formula & symmetry & functional & formation energy [eV/atom] & observed \\
\hline
alpha-BaZn2As2 & Pnma & PBE0 & -0.83 & - \\
Re$_{2}$C (rhenium carbide) & P6$_{3}$/mmc & vdW-DF2 & 0.09 & - \\
Sc$_{5}$Si$_{3}$ (scandium silicide) & P6$_{3}$/mcm & BEEF-vdW, with its ensemble's spread & -0.75 & formation enthalpy -719.1 kJ/mol (solute-solvent drop calorimetry at 1473 K) \\
CsSmCdSe3 & Cmcm & HSE06+D3 & -1.58 & - \\
bismuth oxyiodate (BiO(IO$_{3}$)) & Pca2$_{1}$ & r2SCAN+rVV10, corrected for spin-orbit coupling & -0.77 & - \\
matlockite-type barium fluorochloride & - & vdW-DF2 & -3.65 & - \\
FeB-type lanthanum monosilicide & Pnma & SCAN & -0.77 & formation enthalpy -130 kJ/mol (298 K) \\
Na$_{2}$ZnSn$_{2}$S$_{6}$ (sodium zinc tin sulfide) & Fdd2 & r2SCAN+D4 & -0.86 & - \\
Eu$_{9}$MgB$_{20}$O$_{41}$S$_{2}$ & P6$_{3}$/m & r2SCANh & -2.88 & - \\
chalcopyrite zinc germanium arsenide & - & r²SCAN & -0.23 & formation enthalpy -0.19 eV/atom \\
calcium metaniobate (CaNb$_{2}$O$_{6}$) & Pbcn & r2SCAN0 & -3.16 & formation enthalpy -2664 kJ/mol (powder, 298.15 K) \\
CrB-type nickel monoboride & - & B3LYP & -0.13 & formation enthalpy -46 kJ/mol (quoted from thermochemical reference data) \\
Nb-Mn compound NbMn$_{2}$ & P6$_{3}$/mmc & AM05 & -0.21 & formation enthalpy -45.2 kJ/mol (at 298 K, by drop calorimetry) \\
CeWO$_{4}$Cl & Pc & PBE+D3 & -2.59 & - \\
CsCeCdSe$_{3}$ (cesium cerium cadmium selenide) & Cmcm & BEEF-vdW & -1.42 & - \\
strontium zirconate (SrZrO$_{3}$) & Pnma & HSE & -3.43 & formation enthalpy -1767.3 kJ/mol (298 K) \\